First-principles data

Ge₅Si₃C₂ (space group #8), Sb replacing Ge (site 1 of 5), 10% Sb by DFT-r2SCAN => unit-cell edge length a 19.17 Å, b-axis length 3.718 Å, unit cell dimension c 5.079 Å, mean distance between the dopant and its 4 nearest neighbours 2.590 Å, change in average atomic volume 2.710 %
Ga₂NP (space group #156), S replacing N (site 1 of 2), 1 in 8 by DFT-r2SCAN => unit-cell edge length a 3.588 Å, unit cell dimension c 11.66 Å, mean distance between the dopant and its 4 nearest neighbours 2.406 Å, change in average atomic volume 4.170 %
LiAg₃ (space group #139), Ni replacing Ag (site 1 of 2), 16.7% Ni by DFT-PBEsol => unit-cell edge length a 3.886 Å, unit cell dimension c 7.960 Å, mean distance between the dopant and its 12 nearest neighbours 2.756 Å, change in average atomic volume -5.969 %
HfTiNi₂Sn₂ (space group #31) by DFT-PBE => unit-cell edge length a 4.272 Å, b-axis length 8.533 Å, unit cell dimension c 6.049 Å
B₃AlP₄ (space group #115) by DFT-PBEsol => unit-cell edge length a 3.323 Å, unit cell dimension c 9.782 Å
α-GaPO4 (space group P3121) by DFT-PBEsol => unit-cell edge length a 4.924 Å, unit cell dimension c 11.11 Å, ρ 3.518 g/cm^3, mean NN distance 1.588 Å, average distance between P and its 4 nearest neighbours 1.542 Å [experimental value: a = 4.903, c = 11.051 Å (291 K, powder X-ray diffraction), density 3.567 g/cm³ (trigonal)]
Cs₂YAgF₆ (space group #225) by DFT-r2SCAN => unit-cell edge length a 9.222 Å
GeSi₃O₈ (space group #5) by DFT-PBEsol => unit-cell edge length a 7.102 Å, b-axis length 7.097 Å, unit cell dimension c 6.998 Å
TaNbTiSi₆ (space group #3), Ge replacing Si (next to 1 Nb, 5 Si, 1 Ta and 3 Ti), 1 in 24 by DFT-PBE => unit-cell edge length a 4.782 Å, b-axis length 6.608 Å, unit cell dimension c 4.797 Å, mean distance between the dopant and its 10 nearest neighbours 2.723 Å, change in average atomic volume 0.488 %
Hf₄CN₂ (space group #119), O replacing N (site 1 of 2), 1 in 10 by DFT-PBEsol => unit-cell edge length a 4.518 Å, unit cell dimension c 9.123 Å, mean distance between the dopant and its 6 nearest neighbours 2.314 Å, change in average atomic volume 0.016 %
Mn₅O₈ (space group #12) by DFT-PBE => unit-cell edge length a 9.836 Å, b-axis length 5.731 Å, unit cell dimension c 4.920 Å [experimental value: a = 10.325 Å (9 K, neutron powder diffraction, on the paper's own axes)]
Cd2SeTe (space group P-4m2), Sb substituting for Te, 25% Sb by DFT-PBEsol => unit-cell edge length a 4.364 Å, unit cell dimension c 6.510 Å, mean distance between the dopant and its 4 nearest neighbours 2.749 Å, change in average atomic volume -0.491 %
Pb₂MoWO₈ (space group #82) by DFT-r2SCAN => unit-cell edge length a 5.476 Å, unit cell dimension c 12.03 Å, ρ 7.568 g/cm^3, mean NN distance 1.926 Å, average distance between Pb and its 8 nearest neighbours 2.627 Å [experimental value: PbMo0.5W0.5O4 (alloy, tungstenian wulfenite (chillagite), I41/a): density 7.5 g/cm³ (single crystal, natural mineral, specific gravity, W:Mo about 1:1)]
IrO₂ (space group #136), P replacing O, 1 in 16 by DFT-PBEsol => unit-cell edge length a 4.547 Å, unit cell dimension c 3.193 Å, mean distance between the dopant and its 3 nearest neighbours 2.109 Å, change in average atomic volume 4.171 %
AlBAs₂ (space group #115), Si replacing Al (site 1 of 2), 16.7% Si by DFT-PBEsol => unit-cell edge length a 3.641 Å, unit cell dimension c 16.04 Å, mean distance between the dopant and its 4 nearest neighbours 2.352 Å, change in average atomic volume -1.098 %
Bi₂Sb₄Se₂Te₇ (space group #1), Ge replacing Bi (next to 2 Se and 4 Te), 1 in 4 by DFT-PBEsol => unit-cell edge length a 4.177 Å, b-axis length 10.21 Å, unit cell dimension c 11.21 Å, mean distance between the dopant and its 6 nearest neighbours 2.938 Å, change in average atomic volume -2.878 %
TiSi₄C₅ (space group #160), Sb replacing Si (site 2 of 4), 1 in 16 by DFT-r2SCAN => unit-cell edge length a 3.136 Å, unit cell dimension c 39.19 Å, mean distance between the dopant and its 4 nearest neighbours 2.073 Å, change in average atomic volume 2.379 %
LiLa₂FeO₆ (space group #148) by DFT-r2SCAN => unit-cell edge length a 5.450 Å, unit cell dimension c 13.08 Å
NbSnS₄ (space group #12) by PBE+D3(BJ) => unit-cell edge length a 12.82 Å, b-axis length 3.512 Å, unit cell dimension c 6.441 Å, ρ 4.487 g/cm^3, mean NN distance 2.490 Å, lattice parameter β (conventional cell) 119.9 deg
Ti4HgPbC2 (space group P-6m2), Bi substituting for Pb, 1 in 4 by DFT-PBEsol => unit-cell edge length a 3.146 Å, unit cell dimension c 13.82 Å, mean distance between the dopant and its 12 nearest neighbours 3.074 Å, change in average atomic volume 0.216 %
Ga3Te2Se (space group Cm) by PBE+D3(BJ) => unit-cell edge length a 16.87 Å, b-axis length 4.009 Å, unit cell dimension c 10.24 Å, ρ 5.362 g/cm^3, mean NN distance 2.525 Å, lattice parameter β (conventional cell) 103.6 deg
In₂SeS (space group #186), Cd replacing In (next to 1 In and 3 Se), 1 in 16 by PBE+D3(BJ) => unit-cell edge length a 3.968 Å, unit cell dimension c 16.17 Å, mean distance between the dopant and its 4 nearest neighbours 2.658 Å, change in average atomic volume -0.392 %
W2MoGeSi5 (space group P1) by DFT-PBEsol => unit-cell edge length a 4.547 Å, b-axis length 4.549 Å, unit cell dimension c 6.434 Å
rock salt GeTe by DFT-PBEsol => unit-cell edge length a 5.899 Å, ρ 6.478 g/cm^3, mean NN distance 2.950 Å, average distance between Ge and its 6 nearest neighbours 2.950 Å [experimental value: a = 6 Å (cubic rock-salt), density 5.97 g/cm³ (NaCl type, solid at the melting point)]
Cs₃Rb₃Cl₃IBr₂ (space group #35), Se replacing Br, 1 in 6 by DFT-PBEsol => unit-cell edge length a 5.794 Å, b-axis length 17.40 Å, unit cell dimension c 8.334 Å, mean distance between the dopant and its 14 nearest neighbours 3.844 Å, change in average atomic volume -0.141 %
Cu4SbAs (space group P4mm) by DFT-PBE => unit-cell edge length a 3.934 Å, unit cell dimension c 6.036 Å
Mg₇ZnO₈ (space group #65), Au replacing Mg (site 3 of 3), 7.14% Au by DFT-r2SCAN => unit-cell edge length a 6.050 Å, b-axis length 12.10 Å, unit cell dimension c 4.215 Å, mean distance between the dopant and its 6 nearest neighbours 2.282 Å, change in average atomic volume 3.608 %
Hf₂Ti₂C₃N (space group #166), P replacing C (next to 6 Hf), 16.7% P by DFT-PBEsol => unit-cell edge length a 3.171 Å, unit cell dimension c 31.70 Å, mean distance between the dopant and its 6 nearest neighbours 2.594 Å, change in average atomic volume 5.277 %
Co₃Ru (space group #194), Fe replacing Ru, 1 in 6 by DFT-PBEsol => unit-cell edge length a 4.996 Å, unit cell dimension c 3.993 Å, mean distance between the dopant and its 12 nearest neighbours 2.476 Å, change in average atomic volume -0.835 %
In₂Ga₂SSe₃ (space group #156) by PBE+D3(BJ) => unit-cell edge length a 3.852 Å, unit cell dimension c 16.24 Å
Ti4S2Se3Te3 (space group P3m1), Sb substituting for Ti (next to 3 S and 3 Se), 25% Sb by r²SCAN+rVV10 => unit-cell edge length a 3.610 Å, unit cell dimension c 26.15 Å, mean distance between the dopant and its 6 nearest neighbours 2.730 Å, change in average atomic volume 4.123 %
cubic Laves phase EuPd₂, Ni replacing Pd, 25% Ni by DFT-PBEsol => unit-cell edge length a 7.545 Å, mean distance between the dopant and its 6 nearest neighbours 2.624 Å, change in average atomic volume -4.716 %